Computed values

HfS2 (hafnium(IV) sulfide), sheet / DFT (PBEsol) / mean distance to the nearest neighbour: 2.527 Å / height between the outermost atoms: 2.889 Å / lattice constant a: 3.590 Å / mean distance from the Hf site to its 6 nearest neighbours: 2.527 Å
Ge2LaPd2 (I4/mmm), +1% [100] uniaxial strain / DFT (r2SCAN) / lattice constant c: 10.08 Å / density: 8.444 g/cm³ / mean distance to the nearest neighbour: 2.684 Å / shortest distance from La to its first shell of neighbours: 3.331 Å / longest distance from La to its first shell of neighbours: 3.361 Å / mean transverse strain: -0.291 %; vs measured: unstrained Ge2LaPd2 (CeAl2Ga2 type, I4/mmm): a = 4.338, c = 10.063 Å
BaHf2O6Sr (Fm-3m) / DFT (r2SCAN) (remark: doubtful: it includes the strain energy of another functional's geometry) / formation energy: -3.7 eV/atom
Cd4MgSe2Te3 (I-4m2) / HSEsol / computed smallest direct gap: 1.536 eV
CoAgCu2 (Pmm2), +1.6% uniaxial strain along [001], other dimensions held / DFT (PBEsol) / net magnetic moment: 0.4 μB/atom
ordered AlP0.75Sb0.25 (R3m), -2% [0001] uniaxial strain / GFN1-xTB (tight binding) / energy relative to the unstrained cell: 3.272 meV/atom / uniaxial stress, positive in tension: -2.326 GPa
TaMoCN (Pmm2) / DFT (PBEsol) / volume: 11 Å³/atom
AlP2Sb (P-4m2) / RPBE / lowest optical phonon at the zone centre (negative if imaginary): 83.93 cm⁻¹
ordered MoS1.5Se0.5 (P3m1), +2.4% [1-100] uniaxial strain / PBE+D3(BJ) / volume: 18 Å³/atom
Ni (Im-3m), at 4.5 GPa / MEAM (force field) / volume: 11 Å³/atom; vs measured: Ni (Fm-3m) at ambient pressure: volume 10.94 Å³/atom (diffraction)
Ca3CrO6Zn (R-3c) / DFT (r2SCAN) / net magnetic moment: 0.0 μB/atom
FHK2 (P4/mmm) / DFT (PBEsol) / static dielectric constant: 7
O6Pb2TiZr (P4/mmm) / DFT-LDA (remark: doubtful) / mean electron effective mass: 0.71 m_e
Al2BaO6Pb (R32) / DFT (PBE) (remark: doubtful) / mean distance from the Pb site to its 3 nearest neighbours: 2.214 Å
ordered Ta0.5Nb0.5C (P-6), under biaxial strain of +2.4% in the (0001) plane / PET-MAD-S 1.6 (machine-learned potential) / energy relative to the unstrained cell: 23.62 meV/atom / mean in-plane stress, positive in tension: 12.61 GPa
9R elemental lithium (R-3m), -1% [0001] uniaxial strain / DFT (PBEsol) / lowest optical phonon at the zone centre (negative if imaginary): 94.35 cm⁻¹
InGa2P2Sb (P3m1), on the lattice of InGa2As2Sb / DFT (PBE) / mean distance to the nearest neighbour: 2.567 Å / mean distance from the P site to its 4 nearest neighbours: 2.560 Å
ordered Ge0.4Si0.6 (Imm2) / DFT (PBEsol) (remark: doubtful: the gap is so narrow that the bands may be inverted) / hole mass (harmonic mean over directions): 0.172 m_e
AlN5Sc3Y (R3m) / DFT (PBE) / volume: 12 Å³/atom
S2Se2Te2Ti3 (C2/m) / r²SCAN+rVV10 (remark: doubtful: it includes the strain energy of another functional's geometry) / formation energy: -1.2 eV/atom
Co4N (Pm-3m), +2.25% shear strain between [001] and [110] / DFT (PBEsol) / computed band gap: 0.0 eV
ClFNa2 (P4/mmm) / DFT-LDA / volume: 17 Å³/atom
AsGa3P2 (P3m1), +2.25% [0001] uniaxial strain / GW (G₀W₀@PBE) / computed smallest direct gap: 2.136 eV
VNbO4 (P-421m), spins alternating (100) planes / DFT (PBEsol) / largest spin moment on one atom: 1.344 μB / energy relative to the ferromagnetic start: 151.5 meV per V atom
Ba3HfO9Sn2 (P4/mmm) / DFT (PBEsol) / hole mass (harmonic mean over directions): 1.269 m_e
hcp Ir (P63/mmc) / PET-OMat-S (machine-learned potential) / elastic Debye temperature: 322.4 K; vs measured: Ir (Fm-3m): Debye temperature 430 K (moderate-temperature value)
ScIn2GaN4 (Cm), at 7.5 GPa / GW (G₀W₀@PBE) / computed smallest direct gap: 1.963 eV
orthorhombic CoSe2 (Pnnm) / PET-OMat-S (machine-learned potential) / volume: 17 Å³/atom; vs measured: CoSe2 (Pa-3): volume 16.76 Å³/atom (diffraction)
Ge2NOP (Cc), under biaxial strain of +2.4% in the (001) plane / DFT (PBEsol) / energy relative to the unstrained cell: 6.227 meV/atom / mean in-plane stress, positive in tension: 2.642 GPa
B27 titanium monosilicide, +3% uniaxial deformation along [100], cell otherwise fixed / DFT-LDA / density of states within about 0.2 eV of the Fermi level: 0.326 states/eV per atom
bcc cobalt metal / AM05 / density of states within about 0.2 eV of the Fermi level: 1.484 states/eV per atom / mean Fermi velocity: 3.192 10⁵ m/s / spin polarisation near the Fermi level: -80.30 % / largest spin moment on one atom: 1.788 μB; vs measured: Co (Im-3m): ordered moment 1.7 μB (film, for Co)
sibirskite (BCaHO3), (001)-plane biaxial strain: +2%, cell clamped out of plane / DFT (PBE) / energy relative to the unstrained cell: 4.270 meV/atom / mean in-plane stress, positive in tension: 3.485 GPa